Computed values

Experimentally, LaCl3 (P63/m) has a band gap of 7.0 eV. hexagonal LaCl3 was studied in HSE06 hybrid DFT, where its calculated smallest direct gap equals 5.759 eV.

Within DFT (PBE), a film with its surfaces parallel to the (100) planes of YScN2 (t_film ≈ 8 Å, surface ∥ parent {110}_cubic, outermost Y → Ga) (remark: doubtful: the gap is so narrow that the bands may be crossed or inverted) is found to have a calculated smallest direct gap of 0.085 eV.

As measured, bulk LiAsSe2 (Cc) has a band gap of 1.11 eV (powder). Within r2SCAN meta-GGA, the (110) surface of LiAsSe2 (C2/m) (5.4 Å thick) is found to have a calculated smallest direct gap of 0.486 eV.

Experimentally, bulk BiSI (Pnma) has a smallest direct gap of 1.63 eV (room-temperature photoluminescence peak). The (010) surface of BiSI (Pnma) (6.2 Å thick) was studied in r2SCAN meta-GGA, where its calculated smallest direct gap equals 1.869 eV.

Within HSE06@PBE, Li6TeO6 (R-3) is found to have a calculated smallest direct gap of 4.351 eV.

Within HSE06@PBE, ordered In0.5Ga0.5S (R3m) is found to have a calculated smallest direct gap of 1.831 eV.

The (11-20) surface of ordered ZnS0.75Se0.25 (P3m1) (5.7 Å thick) was studied in HSE06 hybrid DFT, where its calculated smallest direct gap equals 3.752 eV.

Measurements on bulk CdZnSe2 (alloy, F-43m) find a band gap of 2.1 eV (experimental value quoted from Adachi's 2009 compilation). Within HSE06@PBE, the (11-20) surface of CdZnSe2 (R3m) (8.4 Å film) is found to have a calculated smallest direct gap of 2.349 eV.

The (11-20) surface of In3As2Sb (P3m1) (6.6 Å thick) was studied in DFT (PBEsol), where its calculated smallest direct gap equals 0.576 eV.

In the lab, bulk InAs0.4Sb0.6 (alloy, F-43m) shows an optical gap of 0.1 eV (298 K, approximate composition of gap minimum; may be raised by Moss-Burstein shift, optical absorption). The (100) surface of ordered InAs0.4Sb0.6 (I-4m2) (9.2 Å thick) was studied in DFT-LDA, where its calculated smallest direct gap equals 0.516 eV.

Within GLLB-SC, the (11-20) surface of MgCdSSe (P3m1) (4.2 Å film) is found to have a calculated smallest direct gap of 5.081 eV.

In experiments on bulk InN (zincblende, F-43m), the band gap is 0.61 eV (direct). The (110) surface of zinc blende InN (7.1 Å thick) was studied in r2SCAN meta-GGA, where its calculated smallest direct gap equals 0.815 eV.

Measurements on CuGaSSe (I-42d) find an optical gap of 1.92 eV (absorption). CuGaSSe (Cc) was studied in DFT (PBE), where its calculated smallest direct gap equals 0.353 eV.

Within HSE06@PBE, the (11-20) surface of β-NaS (11.3 Å thick) is found to have a calculated smallest direct gap of 2.278 eV.

Experiment gives bulk WS2 (P63/mmc) a smallest direct gap of 1.98 eV (300 K, A exciton transition energy, exciton binding not added). An atomically thin sheet of WS2 (P6_3/mmc) (1L nanosheet) was studied in HSE06 hybrid DFT, where its calculated smallest direct gap equals 2.406 eV.

Measurements on bulk As2Se3 (phase not stated) find a smallest direct gap of 2.2 eV (single crystal, optical absorption and photoconduction). A sheet of As2Se3 (P21/c) (1 layer) was studied in PBEsol+D3, where its calculated smallest direct gap equals 1.636 eV.